DFT-r2SCAN predicts that Ge4 Mg1 Rh6 (space group P-6m2) has a volume per atom of 15.1 Å^3/atom. DFT-r2SCAN predicts that Ba2 S4 Zr1 (space group I4/mmm) has a volume per atom of 28.1 Å^3/atom. r2SCAN+rVV10 gives Po (space group Pm-3m) a volume per atom of 36.4 Å^3/atom. When it is measured, the volume is 37.43 Å³/atom (283 K, diffraction). r2SCAN+rVV10 gives Cu2ZrTe3 (space group C2/m) a volume per atom of 24.8 Å^3/atom. DFT-r2SCAN gives C1 Si2 U1 V2 (space group P4/mmm) a volume per atom of 14.3 Å^3/atom. DFT-r2SCAN predicts that Li2Ca3S4 (space group R-3m) has a volume per atom of 20.5 Å^3/atom. DFT-r2SCAN predicts that H10 K2 Mg3 Na2 (space group I4/mmm) has a volume per atom of 12.6 Å^3/atom. DFT-r2SCAN predicts that TbAl2C2H (space group R-3m) has a volume per atom of 12.4 Å^3/atom. r2SCAN+rVV10 gives Cu3 Pt1 (space group Pm-3m) a volume per atom of 12.3 Å^3/atom. DFT-r2SCAN gives As2 P3 Rh4 Te3 (space group R3) a volume per atom of 18.3 Å^3/atom. DFT-r2SCAN gives TlEr3(C2O4)2(HPO3)4·8H2O (space group P1) a volume per atom of 10.1 Å^3/atom. DFT-r2SCAN predicts that N2 Sc1 Ti1 (space group Fd-3m) has a volume per atom of 10.3 Å^3/atom. r2SCAN+U predicts that Co1 K1 O2 (space group I-42d) has a volume per atom of 14.8 Å^3/atom. Experimentally, Co1 K1 O2 (P4/nmm) has a volume of 14.36 Å³/atom (diffraction). DFT-r2SCAN gives PrCoSb2 (space group P4/nmm) a volume per atom of 24.1 Å^3/atom. r2SCAN+rVV10 gives Cu1 I3 Li2 (space group Imm2) a volume per atom of 30.0 Å^3/atom. DFT-r2SCAN gives B4 Ir4 Nd1 (space group P4_2/n) a volume per atom of 12.9 Å^3/atom. When it is measured, the volume is 12.81 Å³/atom (diffraction). DFT-r2SCAN gives Ag2 Br10 Ca3 K2 (space group C2/m) a volume per atom of 30.6 Å^3/atom. DFT-r2SCAN predicts that In2 Ni1 (space group Cmcm) has a volume per atom of 19.3 Å^3/atom. r2SCAN+rVV10 predicts that Li2TiF6 (lithium hexafluorotitanate) (space group I4/mmm) has a volume per atom of 13.3 Å^3/atom. Experiment gives Li2TiF6 (P42/mnm) a volume of 10.64 Å³/atom (diffraction). DFT-r2SCAN predicts that Co1 Pu1 Sb2 (space group P4/nmm) has a volume per atom of 22.9 Å^3/atom. DFT-r2SCAN gives Al1 P1 Pt5 (space group P4/mmm) a volume per atom of 14.9 Å^3/atom. DFT-r2SCAN gives Cu1 Ni1 Y1 (space group Imm2) a volume per atom of 17.0 Å^3/atom. DFT-r2SCAN predicts that C1 Si2 U1 W2 (space group P4/mmm) has a volume per atom of 15.5 Å^3/atom. DFT-r2SCAN predicts that ZrSnTe (space group P4/nmm) has a volume per atom of 24.6 Å^3/atom. r2SCAN+rVV10 gives B2 VRu (space group Pm-3m) (without spin polarization) a volume per atom of 13.2 Å^3/atom. As measured, VRu (Pm-3m) has a volume of 13.50 Å³/atom (diffraction). DFT-r2SCAN gives SrAl2S4 (strontium thioaluminate) (space group I422) a volume per atom of 23.7 Å^3/atom. DFT-r2SCAN gives Hf2 N3 Nb1 (space group P6_3/mmc) a volume per atom of 11.3 Å^3/atom. DFT-r2SCAN gives Pd2 Pt2 W1 (space group R-3m) a volume per atom of 15.3 Å^3/atom. DFT-r2SCAN gives B2 Ir3 Pa1 (space group P6/mmm) a volume per atom of 14.5 Å^3/atom. DFT-r2SCAN predicts that Ni12 Si3 Ti1 (space group Im-3m) has a volume per atom of 10.6 Å^3/atom. DFT-r2SCAN gives Ac3 Ag1 Mg3 Ni2 (space group P-62m) a volume per atom of 25.4 Å^3/atom. vdW-DF3-opt2 gives Au1 Ba2 I2 (space group R-3m) a volume per atom of 44.3 Å^3/atom.